With GGA-PBEsol, we obtain for LaIn3 (Pm-3m) (+1.5% uniaxial strain along [110]) a phonon-limited resistivity at 300 K of 16 μΩ cm. In experiments on unstrained LaIn3 (AuCu3 type, Pm-3m), the resistivity is 15.7 μΩ cm (single crystal, 300 K, four-probe dc).
Calculations on γ-MoC (P6̄m2) with GGA-PBEsol yield a phonon-limited resistivity at 300 K of 8 μΩ cm. Measurements on MoC (hexagonal) find a resistivity of 50 μΩ cm.
With r²SCAN, we obtain for TiN a phonon-limited resistivity at 300 K of 17 μΩ cm. As measured, TiN (Fm-3m) has a resistivity of 21.7 μΩ cm (bulk).
With GGA-PBEsol, we obtain for W₂Mo (I4/mmm) (using the NbW₂ cell parameters) a phonon-limited resistivity at 300 K of 7 μΩ cm.
With GGA-PBEsol, we obtain for Ag (Fm-3m) (-0.75% biaxial strain in the (001) plane) a phonon-limited resistivity at 300 K of 2 μΩ cm. In experiments on unstrained Ag (Fm-3m), the resistivity is 1.6 μΩ cm (300 K).
Calculations on cubic TaC with r²SCAN yield a phonon-limited resistivity at 300 K of 20 μΩ cm. When it is measured, the resistivity is 30 μΩ cm (fcc, pyrolytic deposit).
With GGA-PBEsol, we obtain for cubic LuH₂ ((001) biaxial strain, ε = +0.75%) a phonon-limited resistivity at 300 K of 12 μΩ cm. In the lab, unstrained LuH2 (cubic fluorite, Fm-3m) shows a resistivity of 9.3 μΩ cm (295 K, four-probe resistivity).
Calculations on RuRhAl2 (P4/mmm) with r²SCAN yield a phonon-limited resistivity at 300 K of 3 μΩ cm.
Calculations on AuCu3-type In₃Y (Pm3̄m) (at a pressure of 4 GPa) with r²SCAN yield a phonon-limited resistivity at 300 K of 11 μΩ cm. When In3Y (Pm-3m) at ambient pressure is measured, the resistivity is 8 μΩ cm (single crystal, 295 K, four-wire resistance).
Calculations on breithauptite (NiSb) (-3% strain applied along the [0001] axis) with GGA-PBEsol yield a phonon-limited resistivity at 300 K of 9 μΩ cm.
With r²SCAN, we obtain for HfTi₂CN₂ (P3m1) a phonon-limited resistivity at 300 K of 26 μΩ cm.
With GGA-PBEsol, we obtain for hcp Li a phonon-limited resistivity at 300 K of 10 μΩ cm. As measured, Li (Im-3m) has a resistivity of 8.55 μΩ cm (DC).